DFT results

Bi12Os4Ba [Im-3, no. 204] / a learned potential, at 300 K with vibrations, on a structure that the potential relaxed and DFT didn't / finite-temperature volume V at 300 K (MLIP, vibrations included) 27.17 Å3/atom
Zr5Si3B [P63/mcm, no. 193] / a learned potential, at 300 K with vibrations, on a structure that the potential relaxed and DFT didn't / finite-temperature volume V at 300 K (MLIP, vibrations included) 17.32 Å3/atom
GaPd2Y [Pnma, no. 62] / a learned potential, at 300 K with vibrations, on a structure that the potential relaxed and DFT didn't / finite-temperature volume V at 300 K (MLIP, vibrations included) 18.07 Å3/atom
HoPd6Ge3 [P-6m2] / a learned potential, at 300 K with vibrations, on a structure that the potential relaxed and DFT didn't / finite-temperature volume V at 300 K (MLIP, vibrations included) 16.50 Å3/atom
CuLiSe [F-43m, no. 216] / a learned potential, at 300 K with vibrations, on a structure that the potential relaxed and DFT didn't / finite-temperature volume V at 300 K (MLIP, vibrations included) 16.61 Å3/atom
Sn3Nb2Zr3Sc [P63/mcm, no. 193] / a learned potential, at 300 K with vibrations, on a structure that the potential relaxed and DFT didn't / finite-temperature volume V at 300 K (MLIP, vibrations included) 20.82 Å3/atom
Ni2Fe3B4 [Immm, no. 71] / a learned potential, at 300 K with vibrations, on a structure that the potential relaxed and DFT didn't / finite-temperature volume V at 300 K (MLIP, vibrations included) 8.77 Å3/atom
Nb5Ga4 [P63/mcm] / a learned potential, at 300 K with vibrations, on a structure that the potential relaxed and DFT didn't / finite-temperature volume V at 300 K (MLIP, vibrations included) 16.58 Å3/atom; vs observed: volume = 16.60 Å³/atom (diffraction)